Simulation summary

[MACE-MPA-0 (machine-learned potential)] TaSiC₂ [P6₃mc]: C44 = 39.09 GPa, Hill-averaged Poisson ratio = 0.364, polycrystalline P-wave velocity = 5.458 km/s, polycrystalline transverse sound velocity = 2.524 km/s, Debye temperature from elastic constants = 365.0 K
[DFT-PBEsol] Sr2ScTaO6 [Amm2], +1.8% shear strain between [001] and [100] (remark: doubtful: the cell may not be fully relaxed): electron effective mass = 0.45 m0
[r2SCAN+rVV10] CuPtV₂Sc₂ [P4/mmm]: mean density of states in a window of roughly ±0.2 eV centred on EF = 0.822 states/eV per atom
[DFT-PBEsol] ZnCd₃S₃Se [R3m]: formation enthalpy = -0.65 eV per atom
[DFT-PBEsol] AlB₂P₂As [P3m1], ε_biax = +3% in the (101̄0) plane: c-axis lattice parameter = 9.250 angstrom, calculated density = 3.398 g cm⁻³, mean nearest-neighbor separation = 2.094 angstrom, shortest center-to-vertex distance in the Al coordination polyhedron = 2.392 angstrom, maximum distance from Al to its first-shell neighbors = 2.442 angstrom, out-of-plane strain ε⊥ for the (101̄0) orientation = -1.789 %
[DFT-PBEsol] Ruddlesden–Popper Ti₃La₂Li₂O₁₀, P = 8 GPa: atomic volume = 10.6 Å³/atom
[PET-OMat-S (machine-learned potential)] AlCo₂Ir [P4/mmm] (remark: without LO-TO splitting): maximum zone-center phonon frequency (no LO-TO splitting) = 314 cm^-1
[MACE-MPA-0 (machine-learned potential)] rock-salt LaAs [Fm3̄m], +1.5% axial strain in the [110] direction: atomic volume = 30.1 Å³/atom; vs lab value: unstrained LaAs (Fm-3m): volume = 29.09 Å³/atom (diffraction)